Computed values

Pt3Se4 (R-3m), I substituting for Se (site 2 of 2), 1 in 16
functional: r2SCAN+rVV10
cell parameter a: 3.756 Å
unit cell dimension c: 35.21 Å
average of the 3 shortest interatomic distances from the doping site: 2.641 Å
volume change per atom: 2.501 %

Cu2Ag5Co7 (P3m1)
functional: BEEF-vdW
DOS near EF (about ±0.4 eV): 0.736 states/eV per atom
degree of spin polarisation around EF: -60.35 %
largest local spin magnetic moment μ_spin: 1.758 μ_B

H3CdSI3 (P1), freestanding sheet, 1 ML
functional: rVV10
remark: doubtful
E_vac − E_CBM: 3.28 eV

CsCl-type FeSi, Pb(Si), sublattice concentration 1/16
functional: r2SCAN+SOC
remark: doubtful: the average over energy may be far from the value at the Fermi level itself, and can even change the other way
DOS near EF (about ±0.4 eV): 0.483 states/eV per atom

D022 Al3Nb, Sb(Al) (site 1 of 2), sublattice concentration 1/27
functional: DFT-HSE06
DOS near EF (about ±0.4 eV): 0.184 states/eV per atom

Ga4N3As (Pmn21)
functional: DFT-r2SCAN
remark: doubtful
DOS near EF (about ±0.4 eV): 0.082 states/eV per atom

ZrZn2F8 (C2/m)
functional: DFT-PBEsol
static k value: 10.7

Al4CuIr3 (P4/mmm), (110) facet, slab thickness = 6.3 Å
functional: MACE-MPA-0 (machine-learned potential)
surface energy σ: 1.70 J m-2

In2Ni6C (P4/mmm)
functional: DFT-PBEsol
DOS near EF (about ±0.4 eV): 0.641 states/eV per atom

TiSn2TaSe8 (C2/m), neutral Sn interstitial, 24-atom cell
functional: HSE06+D3(BJ)
DOS near EF (about ±0.4 eV): 0.230 states/eV per atom

FeTlS2 (C2/m)
functional: DFT-HSE06
remark: not the ground state; doubtful
DOS near EF (about ±0.2 eV): 0.314 states/eV per atom

GaRh6V (P4/mmm), Ni(Rh) (next to 8 Rh and 4 V), sublattice concentration 1/24
functional: DFT-PBEsol
DOS near EF (about ±0.4 eV): 0.901 states/eV per atom

Mo3V8Hf (P3m1), neutral v(Mo) (next to 4 Mo and 12 V), 36-atom host supercell, chemical potentials taken from the elemental phases
functional: DFT-r2SCAN
E_f: 5.58 eV

Pd7Cu4In (P-1), (001) surface, 13.2 Å film
functional: DFT-PBEsol
surface energy σ: 1.65 J m-2

CuRh4Zr5 (P4/mmm), (110) facet, slab thickness = 9.3 Å
functional: DFT-HSE06
computed band gap: 0.00 eV

SrMgCu2Ga2 (C2/m), In substituting for Mg, 1 in 4
functional: r2SCAN+SOC
remark: doubtful: it includes the strain energy of another functional's geometry
substitutional energy: 0.52 eV

AlTa4S8 (F-43m), Br(S) (3-fold site), with 12.5% bromine
functional: DFT-r2SCAN
cell parameter a: 10.03 Å
average of the 3 shortest interatomic distances from the doping site: 2.567 Å
volume change per atom: 1.472 %

CuTi6Se2 (P-62m)
functional: SevenNet-0 (machine-learned potential)
Hill-averaged shear modulus GH: 23.08 GPa
E_Hill: 64.22 GPa
elastic stiffness coefficient c11: 121.2 GPa
elastic stiffness coefficient c12: 84.72 GPa
elastic stiffness coefficient c13: 87.16 GPa
elastic stiffness coefficient c33: 124.8 GPa

Cu4Pt2La3, (001)-oriented film, ~8 Å thick ({10-11} of the parent hexagonal lattice)
functional: vdW-DF
vacuum work function: 2.85 eV

inverse trirutile V2WO6
functional: DFT-PBEsol
DOS near EF (about ±0.4 eV): 0.565 states/eV per atom
degree of spin polarisation around EF: 45.89 %
largest local spin magnetic moment μ_spin: 1.283 μ_B
experiment: ordered moment = 0.9 μB (for V, neutron powder diffraction)

PtSnO4 (Cmmm), (100) facet, slab thickness = 13.1 Å
functional: DFT-PBEsol
vacuum work function: 6.94 eV

CaSr2O3 (P-3m1)
functional: rigid-ion Morse (force field)
bulk elastic modulus: 88 GPa

Hf4C3Sb (P63/mmc), neutral V(C) (site 1 of 2), simulation box of 48 atoms
functional: DFT-PBEsol
DOS near EF (about ±0.4 eV): 0.339 states/eV per atom

PtPd4Cu4 (I4/mmm), (001) surface, 7.4 Å film
functional: DFT-r2SCAN
remark: doubtful
DOS near EF (about ±0.2 eV): 0.729 states/eV per atom